How well do first-principles methods describe KTa5O13 (Pbcm)?

### Volume
| source | value | notes |
|---|---|---|
| r2SCAN meta-GGA | 13.48 Å³/atom | calculated |
| experiment | 13.38 Å³/atom | diffraction |